First-principles data

MACE-MPA-0 (machine-learned potential) predicts that Sr2HfRuO6 in I4/m (remark: without LO-TO splitting) has a maximum zone-center phonon frequency (no LO-TO splitting) of 730 1/cm.
When unstrained BN (hexagonal, AA' stacking, P63/mmc) is measured, the highest zone-centre phonon is 1367 cm⁻¹ (infrared spectroscopy). DFT (LDA) predicts that w-BN in P6_3mc, No. 186 (+1.5% uniaxial strain parallel to [0001]) (remark: without LO-TO splitting) has a maximum zone-center phonon frequency (no LO-TO splitting) of 1125 1/cm.
PET-OMat-S (machine-learned potential) predicts that ordered Hf0.5Ti0.5C in P4/mmm, No. 123 (remark: without LO-TO splitting) has a maximum zone-center phonon frequency (no LO-TO splitting) of 632 1/cm.
Experiment gives unstrained Ag2 O4 W1 (Fd-3m) a highest zone-centre phonon of 912 cm⁻¹ (powder, micro-Raman). SevenNet-l3i5 (machine-learned potential) predicts that Ag2 O4 W1 in Fd-3m, No. 227 (cell parameters taken from Na2WO4) (remark: without LO-TO splitting) has a maximum zone-center phonon frequency (no LO-TO splitting) of 866 1/cm.
DFT-PBEsol predicts that B6 Sr1 in Pm-3m, No. 221 (remark: without LO-TO splitting) has a maximum zone-center phonon frequency (no LO-TO splitting) of 1223 1/cm.
PET-MAD-S 1.6 (machine-learned potential) predicts that Rb5Cl4I in P4/mmm (remark: without LO-TO splitting) has a maximum zone-center phonon frequency (no LO-TO splitting) of 167 1/cm.
MACE-MPA-0+D3(BJ) (machine-learned potential) gives As1 Ga1 In1 N1 in Cm, No. 8 (remark: without LO-TO splitting) a maximum zone-center phonon frequency (no LO-TO splitting) of 517 1/cm.
PBE+D3(BJ) gives Ga4 S2 Se1 Te1 in P3m1, No. 156 (+2% uniaxial strain parallel to [1-100]) (remark: without LO-TO splitting) a maximum zone-center phonon frequency (no LO-TO splitting) of 327 1/cm.
MACE-MPA-0 (machine-learned potential) predicts that CuPt-ordered Ga2PAs in R3m (on the lattice of Al2PAs) (remark: without LO-TO splitting) has a maximum zone-center phonon frequency (no LO-TO splitting) of 340 1/cm.
PET-OMat-S (machine-learned potential) gives Ba2 Nb1 O6 Ti1 in P4/mmm, No. 123 (sheared by +4.5% between the [100] and [001] axes) (remark: without LO-TO splitting) a maximum zone-center phonon frequency (no LO-TO splitting) of 611 1/cm.
DFT-PBE predicts that ordered Sc0.5Al0.5N in P4/mmm, No. 123 (+2% (001) biaxial strain, out-of-plane dimension fixed) (remark: without LO-TO splitting) has a maximum zone-center phonon frequency (no LO-TO splitting) of 602 1/cm.
GFN1-xTB (tight binding) gives ordered W0.5Mo0.5Se2 in P-6m2, No. 187 (remark: doubtful: it relaxed to a cell whose proportions differ from the given one's by over 8%; without LO-TO splitting) a maximum zone-center phonon frequency (no LO-TO splitting) of 305 1/cm.